Computed values

ScAlGa (I4/mmm) | DFT-LDA | volume 17.3 Å³/atom
Zn5MgS4Se2 (No. 156), (0001) biaxial strain, ε = -2% | PBEsol+D3(BJ) | computed band gap 1.85 eV
HgMg4Te5 (No. 160) | r2SCAN meta-GGA | lowest optical phonon at the zone centre (negative if imaginary) 19.65 cm⁻¹
Al2InAs2Sb (No. 156) | PBEsol+D3 | bulk modulus 62 GPa
Al2FeSi (No. 194) | DFT (PBEsol) (remark: without LO-TO splitting) | top optical phonon 412 cm-1
NaICl2 (No. 15), (001) biaxial strain, ε = +1% | HSE06 hybrid DFT (remark: without LO-TO splitting) | top optical phonon 271 cm-1
alpha-elemental nitrogen (No. 205) | PBEsol+D3(BJ) | computed smallest direct gap 7.437 eV; vs expt.: N2 (Pa-3): optical gap = 8.5 eV (film, 6 K, VUV absorption)
Ga5InSb6 (No. 156) | MACE-MPA-0+D3(BJ) (machine-learned potential) | bulk modulus 52 GPa
Fe3Si (Fm-3m), -3.6% uniaxial strain along [110], other dimensions held | DFT (PBEsol) | density of states within about 0.2 eV of the Fermi level 0.994 states/eV per atom | mean Fermi velocity 1.707 10⁵ m/s | spin polarisation near the Fermi level 35.07 % | largest spin moment on one atom 2.408 μB | uniaxial stress, positive in tension -16.68 GPa; vs expt.: unstrained Fe3Si (D03, Fm-3m): ordered moment = 2.3 μB (for Fe, B site, approximate, neutron diffraction)
CuBeAs (No. 166) | DFT (PBEsol) | hole mass (harmonic mean over directions) 0.186 m_e | shear modulus (Hill average) 35.50 GPa | Young's modulus (Hill average) 95.87 GPa | elastic constant C11 168.1 GPa | elastic constant C12 88.82 GPa
Al3PtRhRu (No. 38) | r2SCAN+SOC | density of states within about 0.2 eV of the Fermi level 0.205 states/eV per atom
Sc2Zn (I4/mmm) | DFT (PBEsol) | volume 20.1 Å³/atom
CsKBr2 (R-3m) | DFT (PBEsol) (remark: without LO-TO splitting) | top optical phonon 116 cm-1
Zn2Sr (No. 141) | r2SCAN+SOC | density of states within about 0.2 eV of the Fermi level 0.703 states/eV per atom
In2O3 (indium sesquioxide) (No. 12) | DFT (PBEsol) (remark: doubtful) | mean electronic relative permittivity 5.259 | long-wavelength refractive index (mean over directions) 2.293; vs expt.: In2O3 (Ia-3): electronic permittivity = 4.5, refractive index = 1.958
Mo6NbTi (No. 38) | HSE06 hybrid DFT | computed band gap 0.00 eV